Simulation summary

With r2SCAN, we obtain for Ba2TiSnO6 (space group P4/mmm) (+1.6% biaxial strain in the (001) plane) a lattice constant a of 5.836 Å, a lattice constant c of 4.036 Å, a density of 6.490 g/cm³, a mean distance to the nearest neighbour of 2.189 Å, a shortest distance from Ba to its first shell of neighbours of 2.887 Å and a longest distance from Ba to its first shell of neighbours of 2.918 Å.
With PBE, we obtain for MnPBr (space group Pca21) (spin polarization neglected) a lattice constant a of 5.820 Å, a lattice constant b of 6.064 Å, a lattice constant c of 5.706 Å, a density of 5.469 g/cm³ and a mean distance to the nearest neighbour of 2.336 Å.
Calculations on ordered Ga0.625Al0.375N (space group P3m1) (uniaxially strained by -0.5% along [1-100]) with PBEsol yield a lattice constant a of 3.145 Å, a lattice constant c of 20.48 Å, a density of 5.111 g/cm³, a mean distance to the nearest neighbour of 1.915 Å, a shortest distance from Al to its first shell of neighbours of 1.896 Å and a longest distance from Al to its first shell of neighbours of 1.912 Å.
With PBE, we obtain for CuPt-type In0.5Al0.5P a lattice constant a of 4.049 Å, a lattice constant c of 19.88 Å, a density of 3.596 g/cm³, a mean distance to the nearest neighbour of 2.428 Å, a shortest distance from In to its first shell of neighbours of 2.527 Å and a longest distance from In to its first shell of neighbours of 2.581 Å.
Calculations on ZnCdSeS (space group Pmm2) (-3% isotropic strain within the (001) plane) with PBE yield a lattice constant a of 3.953 Å, a lattice constant b of 4.000 Å, a lattice constant c of 6.100 Å, a density of 4.973 g/cm³, a mean distance to the nearest neighbour of 2.442 Å and a shortest distance from Zn to its first shell of neighbours of 2.375 Å.
Calculations on SrAg5 (space group P6/mmm) with PBEsol yield a lattice constant a of 5.623 Å, a lattice constant c of 4.568 Å, a density of 8.323 g/cm³ and a mean distance to the nearest neighbour of 2.876 Å. Experiment gives it a = 5.67, c = 4.62 Å (hexagonal, x-ray diffraction) and a density of 8.16 g/cm³ (hexagonal).
Calculations on Hf3ZrO8 (space group Pmm2) (-1% uniaxial strain along [001]) with LDA yield a lattice constant a of 3.541 Å, a lattice constant b of 7.080 Å, a lattice constant c of 5.034 Å, a density of 9.931 g/cm³, a mean distance to the nearest neighbour of 2.059 Å and a shortest distance from Zr to its first shell of neighbours of 2.071 Å.
With PBEsol, we obtain for GeWO5 (space group I4mm) (at 4.5 GPa) a lattice constant a of 5.029 Å, a lattice constant c of 8.616 Å, a density of 5.128 g/cm³, a mean distance to the nearest neighbour of 1.786 Å, a shortest distance from Ge to its first shell of neighbours of 1.788 Å and a longest distance from Ge to its first shell of neighbours of 1.794 Å.
Calculations on alpha-cristobalite silicon dioxide (space group P41212) (uniaxially strained by +2% along [110]) with PBEsol yield a lattice constant a of 5.099 Å, a lattice constant c of 7.067 Å, a density of 2.172 g/cm³, a mean distance to the nearest neighbour of 1.620 Å, a shortest distance from Si to its first shell of neighbours of 1.620 Å and a longest distance from Si to its first shell of neighbours of 1.620 Å. In experiments on unstrained SiO2 (cristobalite, tetragonal, P41212), the density is 2.3 g/cm³. In experiments on unstrained SiO2 (low-cristobalite, P41212), a = 4.97, c = 6.94 Å.
With PBE, we obtain for Al4Au4ZrBa (space group P4mm) (at 4 GPa) a lattice constant a of 4.344 Å, a lattice constant c of 10.53 Å, a density of 9.397 g/cm³, a mean distance to the nearest neighbour of 2.662 Å, a shortest distance from Zr to its first shell of neighbours of 3.265 Å and a longest distance from Zr to its first shell of neighbours of 3.295 Å.
Calculations on Sn6Mn6Hf (space group P6/mmm) (uniaxially strained by -0.75% along [0001]) with PBEsol yield a lattice constant a of 5.322 Å, a lattice constant c of 8.747 Å, a density of 9.444 g/cm³, a mean distance to the nearest neighbour of 2.692 Å, a shortest distance from Mn to its first shell of neighbours of 2.653 Å and a longest distance from Mn to its first shell of neighbours of 2.755 Å. In the lab, unstrained Sn6Mn6Hf (P6/mmm) shows a = 5.449, c = 8.977 Å (300 K, neutron powder diffraction).
Calculations on Nd2Cr2GeS8 (space group Cmc21) with PBE yield a lattice constant a of 18.27 Å, a lattice constant b of 5.772 Å and a lattice constant c of 10.48 Å.
Calculations on Hg3STe2 (space group P3m1) with PBEsol yield a lattice constant a of 4.465 Å, a lattice constant c of 10.94 Å, a density of 7.816 g/cm³, a mean distance to the nearest neighbour of 2.684 Å, a shortest distance from S to its first shell of neighbours of 2.538 Å and a longest distance from S to its first shell of neighbours of 2.661 Å.
With PBEsol, we obtain for Ga5InN6 (space group Cm) (+3% isotropic strain within the (001) plane) a lattice constant a of 12.31 Å, a lattice constant b of 3.330 Å, a lattice constant c of 7.554 Å, a density of 6.098 g/cm³, a mean distance to the nearest neighbour of 1.976 Å and a shortest distance from N to its first shell of neighbours of 1.949 Å.
With PBEsol, we obtain for In2TeS (space group R-3m) (at 1.5 GPa) a lattice constant a of 4.138 Å, a lattice constant c of 19.84 Å, a density of 6.591 g/cm³, a mean distance to the nearest neighbour of 2.858 Å, a shortest distance from Te to its first shell of neighbours of 3.013 Å and a longest distance from Te to its first shell of neighbours of 3.013 Å.
Calculations on PtSnS4 (space group P3m1) with PBE+D3(BJ) yield a lattice constant a of 3.606 Å, a lattice constant c of 21.81 Å, a density of 5.980 g/cm³ and a mean distance to the nearest neighbour of 2.482 Å.